{"formula": "SnS2 (tin disulfide)", "case": "2D sheet, in-plane εxx = εyy = +1%", "xc": "GGA-PBEsol", "hole effective mass (harmonic mean over directions) [mₑ]": 0.460, "elastic strain energy [meV/atom]": 1.813, "average in-plane stress σ2D (+ tensile, − compressive) [N/m]": 0.889}
{"formula": "MgZnO2", "sg": "P-6m2", "case": "-1% biaxial strain in the (10-10) plane", "xc": "GGA-PBEsol", "remark": "without LO-TO splitting", "highest phonon wavenumber at q = 0 (without LO–TO splitting) [cm⁻¹]": 508}
{"formula": "BiCaLa2O6", "sg": "R-3, rhombohedral", "xc": "GGA-PBEsol", "DOS within ~0.2 eV of EF [states/eV per atom]": 0.495}
{"formula": "Ge2PbSi", "sg": "P-4m2, tetragonal", "case": "cell parameters taken from SnSiGe2", "xc": "GGA-PBEsol", "bulk modulus [GPa]": 70}
{"formula": "fcc titanium", "case": "-1.5% (110) biaxial strain", "xc": "optB88-vdW", "cell volume per atom [Å³ per atom]": 16.9, "measured": "unstrained Ti (P63/mmc): volume 17.64 Å³/atom (diffraction)"}
{"formula": "Hg5SSe7Zn3", "sg": "R3m, rhombohedral", "xc": "PET-OMat-S (machine-learned potential)", "isotropic shear modulus μ (Hill approximation) [GPa]": 18.16, "Young's modulus (Voigt–Reuss–Hill average) [GPa]": 48.21, "elastic tensor component C11 [GPa]": 72.88, "elastic tensor component C12 [GPa]": 32.09, "elastic tensor component C13 [GPa]": 31.36, "elastic tensor component C33 [GPa]": 85.23}
{"formula": "MnNiSb6", "sg": "C2/m, monoclinic", "xc": "LDA", "remark": "doubtful: it includes the strain energy of another functional's geometry", "E_form [eV atom⁻¹]": -0.02}
{"formula": "Be4Br3I5", "sg": "P1, triclinic", "case": "-1.5% (001) biaxial strain", "xc": "r2SCAN+D3(BJ)", "elastic strain energy [meV/atom]": 0.846, "average of the two in-plane principal stresses (tension taken as positive) [GPa]": -0.269}
{"formula": "CoPtCu6", "sg": "P-6m2", "case": "+0.75% biaxial strain in the (0001) plane", "xc": "MACE-MPA-0 (machine-learned potential)", "elastic strain energy [meV/atom]": 1.219, "average of the two in-plane principal stresses (tension taken as positive) [GPa]": 2.048}
{"formula": "BiO2Y2", "sg": "I4/mmm, tetragonal", "xc": "GGA-PBE", "theoretical bandgap energy [eV]": 0.00, "measured": "band gap 0 eV (a metal, no gap)"}
{"formula": "NiPtSi2", "sg": "Pmn21, orthorhombic", "xc": "GGA-PBE", "DOS within ~0.2 eV of EF [states/eV per atom]": 0.271}
{"formula": "Cu7NiO8", "sg": "R-3m, rhombohedral", "xc": "r²SCAN", "maximum local spin moment [Bohr magnetons]": 1.550}
{"formula": "InO6Pb2Sb", "sg": "P4/mmm, tetragonal", "xc": "AM05", "cell volume per atom [Å³ per atom]": 13.8}
{"formula": "Pb2GeSe3", "sg": "P3m1", "xc": "GGA-PBE", "cell volume per atom [Å³ per atom]": 27.8}
{"formula": "PbTi2NbO6", "sg": "P4/mmm", "xc": "GGA-PBE", "remark": "doubtful: it includes the strain energy of another functional's geometry", "E_form [eV atom⁻¹]": -2.06}
{"formula": "Ag6InSn", "sg": "P4/mmm", "xc": "GGA-PBE", "cell volume per atom [Å³ per atom]": 19.2}
{"formula": "wurtzite cadmium sulfide", "xc": "GGA-PBEsol", "remark": "without LO-TO splitting", "highest phonon wavenumber at q = 0 (without LO–TO splitting) [cm⁻¹]": 295, "measured": "CdS (F-43m): highest zone-centre phonon 246 cm⁻¹ (film, 4.1 nm, 100 K, in situ resonant Raman)"}
{"formula": "CdSnGe2O7", "sg": "C2", "case": "-2.4% biaxial strain in the (001) plane", "xc": "GW (G0W0@PBEsol)", "theoretical bandgap energy [eV]": 3.84}
{"formula": "C2TaTi", "sg": "R-3m, rhombohedral", "xc": "GGA-PBEsol", "DOS within ~0.2 eV of EF [states/eV per atom]": 0.300}
{"formula": "Ca2LaTaO6", "sg": "Pmm2", "xc": "GGA-PBE", "electron band mass [mₑ]": 0.60}
{"formula": "BaCo2As2", "sg": "I4/mmm", "case": "+3% biaxial strain in the (001) plane", "xc": "MACE-MPA-0 (machine-learned potential)", "elastic strain energy [meV/atom]": 8.527, "average of the two in-plane principal stresses (tension taken as positive) [GPa]": 2.138}
{"formula": "rock-salt tantalum carbide", "sg": "Fm-3m, cubic", "case": "-3% axial strain in the [111] direction", "xc": "GGA-PBEsol", "unit-cell edge length a [Å]": 4.425, "mass density [g/cc]": 14.81, "average nearest-neighbour interatomic distance [Å]": 2.212, "smallest first-neighbour distance of tantalum [Å]": 2.212, "longest Ta–X distance (X = first-shell neighbor) [Å]": 2.212, "⟨ε⊥⟩ [%]": 0.894, "measured": "unstrained TaC (cubic, Fm-3m): density 14.4 g/cm³ (theoretical); unstrained TaC (rock salt, Fm-3m): a = 4.456 Å (300 K, powder XRD)"}
{"formula": "BaBiHfNaO6", "sg": "P4/nmm, tetragonal", "xc": "r²SCAN", "E_form [eV atom⁻¹]": -2.49}
{"formula": "thortveitite-type indium germanate", "xc": "PBE+D3", "theoretical bandgap energy [eV]": 1.99, "measured": "band gap 4.43 eV"}